Computed values

rock salt CsF, (110) slab, film 17.1 angstroms in thickness by DFT (PBE) (remark: doubtful: it includes the strain energy of another functional's geometry) → surface energy σ 0.22 J m-2
Co7Al9 in No. 221, point defect V_{Co}× (site 2 of 3), 32 atoms per supercell by DFT (PBEsol) → DOS within ~0.4 eV of EF 0.542 states/eV per atom, DOS spin polarization near EF 4.70 %, total spin moment ms of the cell 1.48 μB, maximum local spin moment 0.251 μB
Sb2Se3 in No. 62 by PET-MAD-S 1.6+D3(BJ) (machine-learned potential) → V/N 27.9 Å³ per atom; vs measured: volume = 26.92 Å³/atom (diffraction)
Ti2HfCN2 in P3m1, under +2.4% of biaxial strain in the (0001) plane by DFT (PBEsol) → a-axis length 3.156 Å, unit cell dimension c 7.373 Å
Cu3TaSeS3 in R3m by DFT (LDA) (remark: doubtful: it includes the strain energy of another functional's geometry) → excess enthalpy over a mechanical mixture of P-43m Cu3TaS4 and P-43m Cu3TaSe4 -4.392 meV per atom
zinc-blende GaP in F-43m by DFT (PBE) → a-axis length 5.502 Å; vs measured: a = 5.451 Å (zincblende, 298 K)
ordered Ga0.75Al0.25N in No. 215, point defect H_{i}×, 32 atoms per supercell by PBE+D3(BJ) → theoretical maximum bandgap in the neighbourhood of the Fermi energy 2.398 eV, theoretical ε(lowest unoccupied) − ε(highest occupied) 0.000 eV; vs measured: Ga0.75Al0.25N (alloy, amorphous): optical gap = 4.1 eV (film, from transmission cutoff near 300 nm, UV-visible transmission)
Ti3NbAl2C2 in No. 156, point defect Nb_{i}×, 32-atom supercell, elemental reference states by DFT (PBE) → formation enthalpy 3.79 eV
HfSe in P-6m2 by DFT (PBEsol) → theoretical E_gap 0.00 eV
RuCuAl in F-43m by PW91 → theoretical ε(lowest unoccupied) − ε(highest occupied) 0.000 eV
Sr2HgSn in No. 139 by BLYP → V/N 34.9 Å³ per atom
InBiGaAlSb4 in I-4, (100) surface, 15.9 Å film by HSE03 (remark: doubtful: the cell's symmetry or starting geometry may have kept it from a lower structure) → ionisation energy 4.57 eV
PdAu in No. 166 by DFT (PBE) → DOS within ~0.4 eV of EF 0.681 states/eV per atom
HfTa2C3 in No. 139 by DFT (PBEsol) → enthalpy of formation -0.80 eV/atom
AlVC2 in No. 186, (10-10) slab, film 14.3 angstroms in thickness by MACE-MPA-0 (machine-learned potential) → surface energy σ 1.72 J m-2
InGaSSe in P-3m1 by PBE+D3(BJ) → elastic stiffness coefficient c33 40.03 GPa, elastic stiffness coefficient c44 10.03 GPa, VRH Poisson's ratio 0.260
ordered Na2Ba0.5Sr0.5CdSb2 in No. 6 by SevenNet-l3i5 (machine-learned potential) → K0 26 GPa
Mn2FeSn in No. 40, (100) slab, film 8.6 angstroms in thickness by DFT (LDA) → DOS within ~0.2 eV of EF 0.981 states/eV per atom, DOS spin polarization near EF -46.72 %, maximum local spin moment 3.832 μB
InAlAsP in P3m1, neutral P interstitial, 36-atom cell, from the pure elements by revTPSS (remark: doubtful: it includes the strain energy of another functional's geometry) → formation enthalpy 2.47 eV
ordered Mg0.5Zn0.5O in No. 166, (10-10) slab, film 5.2 angstroms in thickness by DFT (LDA) → ionisation energy 4.29 eV
Au3Cu3Sn5Bi in No. 156 by DFT (r2SCAN) → a-axis length 4.297 Å, unit cell dimension c 15.96 Å
TiNbRu2 in P4/mmm, (110) surface, 8.6 Å film by DFT (PBEsol) → work function φ 4.54 eV
Cu in No. 225 by DFT (PBE) → V/N 12.0 Å³ per atom; vs measured: volume = 11.81 Å³/atom (diffraction)
MgSiP2 in No. 166, (10-10) slab, film 7.1 angstroms in thickness by PET-OMat-S (machine-learned potential) → surface energy σ 0.83 J m-2